Computed values

formula	symmetry	case	functional	remark	result	experimental value
HfZr3N2	P-3m1	(0001) surface	DFT (r2SCAN)	-	surface energy 2.01 J m-2	-
BaTi₂O₅	Pnma	-	r2SCANh	-	net magnetization 0.00 Bohr magnetons per atom	-
(331) cubic Laves phase ZrFe₂ surface	-	-	DFT (r2SCAN)	-	surface energy 2.50 J m-2	-
Tm2Ni2In	P4/mbm	-	DFT (r2SCAN)	4f levels left out	computed bandgap energy 0.00 eV	-
SrZn₂O₃	Pmn2₁	temperature: 300	DFT (r2SCAN)	-	r2SCAN-BTE phonon thermal conductivity at 300 K, maximised over all directions 7.81 W/(m K); average lattice thermal conductivity κ_L at 300 K without isotope scattering (Boltzmann transport equation, r2SCAN) 6.37 W/(m K); r2SCAN BTE 4ph share of heat-carrying phonon scattering at T = 300 K 10.4 %; r2SCAN BTE mean free path Λ_50 at 50% thermal conductivity accumulation at 300 K 28.4 nm; a-axis lattice thermal conductivity at 300 K (r2SCAN, phonon BTE) 7.81 W/(m K); κ_L along b at 300 K (r2SCAN, phonon BTE) 5.40 W/(m K)	-
double perovskite Ca₂FeOsO₆	-	-	DFT (r2SCAN)	-	net magnetization 0.20 Bohr magnetons per atom	-
LaRuSbO6	P312	bands: r2scan	constrained RPA (on r2SCAN's bands without spin)	-	on-site Coulomb repulsion U in the frontier d bands from constrained RPA 3.1 eV; cRPA Hund's coupling J for the frontier d bands 0.27 eV; U/W for the frontier d manifold in the constrained random-phase approximation 3.03; energy cost of moving an electron between two ions divided by the hopping broadening of its orbitals 3.15	-
HfTaPt₆	P6₃/mmc	-	DFT (r2SCAN)	-	incompressibility 268 GPa	-
MgAl2S4	Pnma	-	hybrid DFT (HSE06)	-	computed minimum vertical gap between the valence and conduction bands 4.06 eV	band gap 4.33 eV (single crystal, 13 K, optical absorption)
ordered In₀.₅Al₀.₅S	P3m1	-	hybrid DFT (HSE06)	-	computed minimum vertical gap between the valence and conduction bands 1.71 eV; computed band-gap energy (incl. SOC) 1.36 eV	-
LaRh6Si4	P-6m2	-	DFT (r2SCAN)	-	modulus of rigidity (G) 95 GPa; tensile modulus 249 GPa	-
LiPaPd6	P4/mmm	-	DFT (r2SCAN)	-	cell volume per atom 16.0 A^3/atom	-
HfCuSiAs	P4/nmm	(113) surface	DFT (r2SCAN)	-	vacuum work function 4.49 eV	-
BaPb₃Te₄	R3̄m	-	r2SCAN+rVV10, without spin-orbit coupling, at 300 K	-	conduction-band density of states effective mass 0.33 m₀; DOS effective mass m_d* for holes 0.55 m₀	-
LiAlSe₂	I4̄2d	-	r2SCAN+rVV10	-	α_V/3 at 300 K (r2SCAN, full QHA) 10.6 ppm/K; absolute ratio of negative- to positive-Grüneisen mode contributions to thermal expansion at 300 K, calculated with r²SCAN 8 %; lowest linear thermal expansion coefficient in any direction at 300 K (r2SCAN) -7.3 ppm/K; r2SCAN linear thermal expansion coefficient (LTEC) along the direction of maximum expansion at 300 K 18.8 ppm/K; lowest axial thermal expansion coefficient α_min at 300 K from r²SCAN with a dispersion correction -7.3 ppm/K	-
Ba₈HfTi₇O₂₄	I4mm	-	r2SCAN+rVV10	-	cell volume per atom 13.0 A^3/atom	-